First-principles data

- AgCo3 [Pm-3m], (1 1 1)-oriented surface, 4.3 Å thick film: DFT (PBE) density of states within about 0.2 eV of the Fermi level 0.898 states/eV per atom, spin polarisation near the Fermi level -65.27 %, largest spin moment on one atom 1.873 μB
- MgCu2-type LuAl2, Ca atom occupying a Lu lattice site (CaLu), 1 out of 8: DFT (PBEsol) substitution energy 0.6 eV
- Zr2Si [I4/mcm], (1 0 1)-oriented surface, 8.2 Å thick film: RPBE work function 2.8 eV
- Ag3AsO4 [P-43n]: MACE-MPA-0 (machine-learned potential) volume 15 Å³ per atom [experimental value: volume 14.31 Å³/atom (diffraction)]
- Al5P3Sb2 [I-4m2], (100) surface, 8.1 Å film: DFT (PBE) calculated smallest direct gap 0.967 eV
- Au3CuSn4 [C2/m], (1 0 0)-oriented surface, 5.4 Å thick film: DFT (PBEsol) surface energy 1.0 J/m²
- Cu3Sn [P63/mmc], (10-10)-oriented surface, 9.7 Å thick film: DFT (PBEsol) work function 4.4 eV
- 2H-SiGe, (10-10)-oriented surface, 10.3 Å layer with hydrogen surface passivation: PBE0@PBE ionization potential 5.1 eV
- Sn2S3Se [P3m1], Bi atom occupying a S lattice site (BiS) (site 2 of 6), with 16.7% bismuth: r2SCAN meta-GGA calculated gap between filled and empty levels 0.000 eV
- KO3Br [R3m], (11-20)-oriented surface, 6.0 Å thick film: HSE06@PBE calculated smallest direct gap 6.442 eV
- Sr2Cu6P5 [I4/mmm], As atom occupying a P lattice site (AsP) (site 3 of 3), with 10% arsenic: r2SCAN meta-GGA lattice constant a 4.106 Å, lattice constant c 24.68 Å, mean distance from the doped site to its 5 nearest neighbours 2.508 Å, change in volume per atom 1.278 %
- CsCl-type CsI [Pm-3m], (110) surface, 12.7 Å film: DFT (PBE) electron affinity 1.4 eV [experimental value: CsI (Pm-3m): electron affinity 0.1 eV]
- TiNbO4 [Imm2], (100) surface, 7.8 Å film: DFT (PBEsol) surface energy 0.6 J/m²
- low quartz (SiO2), (0001)-oriented surface, 12.7 Å thick film: PW91 ionization potential 8.4 eV [experimental value: SiO2 (amorphous): ionisation energy 9.4 eV]
- NaLi3V4O12 [C2]: WC (remark: doubtful: it includes the strain energy of another functional's geometry) formation energy -2.3 eV per atom
- Al4B4P5N3 [Imm2]: PBE+D3(BJ) (remark: doubtful: the cell and its end members may not have kept one structure) energy of mixing from AlBN2 and AlBP2 in the Imm2 structure 103.0 meV/atom
- Bi4Te2Se [R-3m], (11-20)-oriented surface, 6.6 Å thick film: DFT (PBEsol) work function 4.3 eV
- HfTiBN [R3m]: PET-OMat-S (machine-learned potential) bulk modulus 209 GPa
- W4Te3S5, two-dimensional crystal: RPBE (remark: doubtful: it includes the strain energy of another functional's geometry) energy of mixing from WTe2 and WS2 as such sheets -29.56 meV/atom
- Fe3O4 [Fd-3m], Mn atom occupying a Fe lattice site (MnFe) (4-fold site), 1 out of 12: DFT (PBEsol) (remark: not the ground state) lattice constant a 8.081 Å, mean distance from the doped site to its 4 nearest neighbours 1.946 Å, change in volume per atom 0.672 %
- Ti [Fm-3m], (1 1 0)-oriented surface, 8.6 Å thick film: DFT (PBE) work function 3.3 eV [experimental value: Ti (P63/mmc): work function 4.17 eV (photoelectric)]
- Hg3AsSe4I [P63mc], two-dimensional crystal, 2L: PBE+D3(BJ) (remark: doubtful) ionization potential 5.3 eV
- Al5InAs6 [Cm], (0 1 0)-oriented surface, 12.2 Å thick film: DFT (PBEsol) mean distance to the nearest neighbour 2.460 Å, distance between the film's outermost nuclei 10.98 Å, shortest distance between two atoms 2.429 Å
- L10 PdPt [P4/mmm], neutral Pt-on-Pd antisite (PtPd), 32-atom cell, Pt-rich growth conditions: DFT (PBEsol) formation energy -0.1 eV